## ZnCs₂Ge₃S₈ [P2₁/c, no. 14], on the r2SCAN+rVV10 structure
HISS results
remark: it relaxed far from the starting structure
calculated energy gap: 3.66 eV
measured: ZnCs2Ge3S8 (phase not stated): band gap 3.32 eV

## TiOCl [Pmmn, no. 59]
r2SCAN0 results
calculated energy gap: 3.56 eV
measured: band gap 2.0 eV (orthorhombic FeOCl type, optical spectroscopy)